Computed values

| compound | space group | system | theory | remark | result | experiment |
|---|---|---|---|---|---|---|
| Bi2Sb4Se9 | - | 2D slab | rSCAN | - | ionization potential (IP) 5.8 eV | - |
| sodium bismuth oxide (Na3BiO4) | Cmmm | under -0.8% of biaxial strain in the (001) plane (on the ordered crystal's own axes) | HSE06@PBE | - | computed HOMO-LUMO energy gap ΔE_HL 2.331 eV | - |
| TiMoN2 | P-3m1 | (11-20) surface, 9.9 Å film | LDA | - | surface energy per unit area 3.0 J/m2 | - |
| Ru2GaBi intermetallic | P21 | - | GGA-PBEsol | - | DOS near E_F (about ±0.2 eV) 0.792 states/eV per atom | - |
| ordered Hf0.5Ti0.5S2 | P2/m | 2D slab, 2 layers | GGA-PBEsol | - | electron affinity (EA) 5.9 eV | - |
| lonsdaleite Si | - | (10-10)-oriented surface, 6.7 Å film, hydrogen-capped | PBE0@PBE | doubtful: differences from other cells or methods may come from unequal k-meshes, smearings or other settings | ionization potential (IP) 5.4 eV | - |
| Ge2TeS | - | sheet | GGA-PBEsol | - | electron affinity (EA) 3.4 eV | - |
| GeBiSbTe4 | Pm | sheet, 1 layer | GGA-PBE | doubtful | ionization potential (IP) 4.9 eV | - |
| Sb2AsClBr2 | Pmn21 | 2D slab, 1 layer | MACE-MPA-0+D3(BJ) (machine-learned potential) | doubtful: the cell's symmetry or starting geometry may have kept it from a lower structure | ΔH_f -0.4 eV atom⁻¹ | - |
| CuAu-ordered In0.5Al0.5As | P-4m2 | neutral Al vacancy defect (Vac_Al), under -2.4% of biaxial strain in the (001) plane, 32-atom cell | GGA-PBEsol | - | average outward relaxation of the first-neighbor shell around the defect -0.368 Å; largest host-atom relaxation distance 0.370 Å | - |
| lanthanum rhodium germanide (LaRhGe3) | I4mm | (1 0 0)-oriented surface, 6.6 Å film | r²SCAN | - | surface energy per unit area 1.0 J/m2 | - |
| TiNi2Al | Fm-3m | neutral Al-on-Ni antisite, 32-atom cell, from the pure elements | WC | doubtful: it includes the strain energy of another functional's geometry | E_form 1.0 eV | - |
| Ti2CN | P-3m1 | (10-10) surface, 5.2 Å film | AM05 | - | work function 2.4 eV | - |
| trigonal K3NaCr2O8 | - | - | GGA-PBE | - | a-axis length 5.944 Å; cell parameter along the c axis 7.618 Å | a = 5.857, c = 7.521 Å (diffraction) |
| barium tantalum sulfide (BaTaS3) | P63/mmc | (10-10)-oriented surface, 17.6 Å film | GGA-PBEsol | - | computed bandgap 0.0 eV | - |
| delta-WN | P-6m2 | - | r²SCAN | - | DOS near E_F (about ±0.2 eV) 0.481 states/eV per atom; mean magnitude of the group velocity on the Fermi surface 7.434 10⁵ m/s | - |
| ordered PbS0.5Se0.5 | R-3m | (11-20)-oriented surface, 4.3 Å film | HSE | - | electron affinity (EA) 3.0 eV | - |
| rock salt YAs | Fm-3m | (0 0 1)-oriented surface, 17.2 Å film | r²SCAN | - | surface energy per unit area 0.7 J/m2 | - |
| ZrPI | P3m1 | 2D slab, 2 layers | AM05 | doubtful | ionization potential (IP) 6.3 eV | - |
| FeTeS | Pmn21 | (0 1 0)-oriented surface, 4.9 Å film | r²SCAN | doubtful | surface energy per unit area 1.0 J/m2 | - |
| In3AlGa2Se4Te2 | - | 2D slab | r2SCAN+rVV10 | - | computed bandgap 1.8 eV | - |
| SnSi3Ge4 | Amm2 | - | PET-MAD-S 1.6 (machine-learned potential) | - | ΔH_f 0.1 eV atom⁻¹ | - |
| indium selenide (InSe) | Pnnm | - | GGA-PBEsol | - | atomic volume 25 Å³ per atom | - |
| Ba4ZnCd3O4Se4 | Pm | - | PW91 | doubtful: it includes the strain energy of another functional's geometry | ΔH_f -1.7 eV atom⁻¹ | - |